{"formula": "Pb2SSe2Sn", "sg": "Immm", "xc": "PET-OMat-S (machine-learned potential)", "remark": "without LO-TO splitting", "highest optical phonon frequency at Γ [cm^-1]": 174}
{"formula": "WSeTe", "sg": "P-6m2", "xc": "PBE", "remark": "doubtful: it includes the strain energy of another functional's geometry", "formation energy from the elements [eV per atom]": -0.2}
{"formula": "MoSnSe4", "sg": "P2/m", "xc": "LDA", "formation energy from the elements [eV per atom]": -0.3}
{"formula": "CN3Nb4", "sg": "Amm2", "case": "chemically ordered, Amm2", "xc": "LDA", "ρ_calc [g/cm³]": 8.332, "average nearest-neighbour interatomic distance [Å]": 2.203}
{"formula": "PtPdSi", "sg": "F-43m", "xc": "PBE", "a-axis lattice constant [Å]": 5.733, "ρ_calc [g/cm³]": 11.62, "average nearest-neighbour interatomic distance [Å]": 2.482}
{"formula": "Al2CoTa", "sg": "I4/mmm", "xc": "PET-OMat-S (machine-learned potential)", "remark": "not the ground state", "formation energy from the elements [eV per atom]": -0.1}
{"formula": "PS3Y4", "sg": "Pm-3m", "xc": "r²SCAN", "electronic DOS in a window of about ±0.2 eV centered on the Fermi energy [states/eV per atom]": 0.350}
{"formula": "Ga2MnO6Si", "sg": "P-6m2", "xc": "TPSS", "electronic DOS in a window of about ±0.2 eV centered on the Fermi energy [states/eV per atom]": 0.148, "spin polarization near the Fermi level [%]": 4.76, "largest local magnetic moment (spin contribution) [μB]": 4.048}
{"formula": "hexagonal CaH2", "xc": "r²SCAN", "average volume per atom [Å³/atom]": 11, "observed": "CaH2 (Pnma): volume = 11.98 Å³/atom (diffraction)"}
{"formula": "HfZr5C3N3", "sg": "Cm", "xc": "r²SCAN", "ρ_calc [g/cm³]": 7.899, "average nearest-neighbour interatomic distance [Å]": 2.300, "a-axis lattice constant [Å]": 14.28, "b-axis lattice constant [Å]": 3.281, "lattice parameter c [Å]": 6.574, "angle β between the conventional lattice vectors a and c [°]": 103.3}
{"formula": "AsClMn2", "sg": "P4mm", "case": "+2.4% equibiaxial strain in (001)", "xc": "PBE", "total magnetic moment per atom [Bohr magnetons per atom]": 0.0}
{"formula": "O2SnZn", "sg": "P4mm", "case": "at a pressure of 2 GPa", "xc": "PBE+D3(BJ)", "remark": "doubtful", "harmonic average of the effective mass of holes over crystal directions [m_e]": 0.600}